Computed values

compound, space group, system, functional, result, observed
CaSe·2H2O, P4mm, -, r2SCAN+rVV10, average volume per atom 11.0 Å^3/atom, -
B2 Nd1 Ru2, Fddd, -, DFT-PBE, formation enthalpy -0.50 eV per atom, -
Ca1 Ni1 Si1, Pnma, spin polarization neglected, DFT-r2SCAN, average volume per atom 19.1 Å^3/atom, -
MgGeAs2, I-42d, -, DFT-HSE06, calculated direct gap Eg^dir 1.50 eV; mass per unit volume 4.14 g cm⁻³; formation energy with respect to competing phases 7 meV/atom, -
At1 Br1 Fr1, I4/mmm, -, DFT-r2SCAN, average volume per atom 54.3 Å^3/atom, -
Ba2CaWO6, Fm-3m, -, GW (G0W0 from r2SCAN), calculated band gap 4.75 eV, "Ba2CaWO6 (I4/m): optical gap 3.6 eV (at room temperature, from the onset of optical absorption)"
Sc2Co, P6222, -, DFT-PBEsol, formation enthalpy -0.23 eV per atom, "Sc2Co (I4/mcm): formation enthalpy -80.09 kJ/mol, or -0.2767 eV/atom (powder, direct synthesis calorimetry)"
Nb1 P1 Zr1, Pnma, -, DFT-r2SCAN, bulk modulus 180 GPa, -
ordered Rb0.5Na0.5AlH2, P21/m, -, DFT-r2SCAN, formation enthalpy -0.18 eV per atom, -
Ge3 Os2 Ta3 V1, Ima2, -, DFT-r2SCAN, magnetization M 0.00 μB/atom, -
Na3(HPO4)(H2PO4), P1, -, DFT-r2SCAN, mass per unit volume 2.27 g cm⁻³; formation energy with respect to competing phases 37 meV/atom; E_coh 4.49 eV per atom, -
Be1 Si1 Th1, P63/mmc, -, DFT-PBE, mass per unit volume 7.86 g cm⁻³; E_coh 5.51 eV per atom; total density of states (TDOS) at EF 0.21 per eV per atom, -
Cr1 Sb1 Te1, Pmn21, -, r2SCAN+rVV10, mass per unit volume 6.69 g cm⁻³; E_coh 3.26 eV per atom; total density of states (TDOS) at EF 0.095 per eV per atom, -
K2 Mg1 Pb1, Cmcm, -, DFT-r2SCAN, magnetization M 0.00 μB/atom, -
Ba1 Br2 Cl1 Cs1, Pnma, -, DFT-PBE, formation enthalpy -2.18 eV per atom, -
As2 Hf2 Na2 O1, I4/mmm, -, DFT-r2SCAN, mass per unit volume 6.67 g cm⁻³; formation energy with respect to competing phases 97 meV/atom; E_coh 4.74 eV per atom; total density of states (TDOS) at EF 0.36 per eV per atom, -